compound  space group  system  experimental value  method  remark  result
ZnHg2MgS4  Pmm2, no. 25  -  -  HSE06@PBE  -  calculated VBM–CBM gap 1.61 eV
Sb4Bi3Br3  C2/m  -  -  GGA-PBE  -  theoretical density 6.412 g cm⁻³; mean NN distance 2.969 Å; lattice parameter a 23.85 Å; length of lattice vector b 4.033 Å; unit-cell parameter c 7.558 Å; conventional unit-cell parameter β 105.3 deg
NbTaK2O6  P4/mmm, no. 123  -  -  GGA-PBE  doubtful  harmonic average of the effective mass of holes over crystal directions 1.436 mₑ
C15 V2Zr  -  -2.4% biaxial strain in the (001) plane  -  r²SCAN  -  frequency of the lowest Γ-point optical mode (negative values denote imaginary frequencies) -34.86 1/cm
graphite (C)  P63/mmc  -  highest zone-centre phonon 1588 cm⁻¹ (hexagonal graphite, infrared spectroscopy)  rVV10  without LO-TO splitting  highest optical phonon frequency at Γ 1499 1/cm
TiMoN  Pmn2_1, no. 31  -  -  r²SCAN  doubtful: it includes the strain energy of another functional's geometry  ΔEf -1.01 eV per atom
ordered Sc0.5Ga0.5N  P4/mmm, no. 123  -  -  GGA-PBE  -  Voigt–Reuss–Hill shear modulus 133.9 GPa; polycrystalline Young's modulus (Hill) 326.1 GPa; C11 396.7 GPa; C12 59.09 GPa; C13 127.5 GPa; C33 310.2 GPa
V2NbHfO8  C2/m, no. 12  +2.4% biaxial strain in the (100) plane  -  GGA-PBE  -  net magnetic moment μ 0.25 Bohr magnetons per atom
PdSr2O3  Immm, no. 71  +0.75% biaxial strain in the (100) plane  -  MACE-MPA-0 (machine-learned potential)  without LO-TO splitting  highest optical phonon frequency at Γ 498 1/cm
InB3Sb4  R3m  -  -  PET-OMAD-S (machine-learned potential)  without LO-TO splitting  highest optical phonon frequency at Γ 610 1/cm
Ca2Zn3Se2Te3  R3m  -  -  r²SCAN  -  atomic volume 31.0 Å³/atom
ordered MoSe0.5Te1.5  P3m1, no. 156  +1% biaxial strain in the (0001) plane  -  HSE  -  calculated lowest direct bandgap 1.150 eV
zinc-blende cadmium monosulfide  F-43m, no. 216  +1.5% biaxial strain in the (110) plane, other dimensions held  unstrained CdS (wurtzite, zincblende): static permittivity 8.9 (300 K)  GGA-PBEsol  doubtful  total (electronic + ionic) dielectric constant 10.4
15R-SiC  R3m  -  SiC (P3m1): volume 10.34 Å³/atom (diffraction)  GGA-PBEsol  -  atomic volume 10.3 Å³/atom
CdZnS2  P3m1  -  -  PET-OMat-S (machine-learned potential)  -  incompressibility 59 GPa
MnMg3O4  Pm-3m, no. 221  -1% biaxial strain in the (001) plane  -  GGA-PBEsol  -  theoretical density 4.163 g cm⁻³; mean NN distance 2.110 Å; shortest Mg nearest-neighbour distance 2.110 Å; maximum first-shell bond length around magnesium 2.149 Å; εzz (z normal to the (001) plane) 0.835 %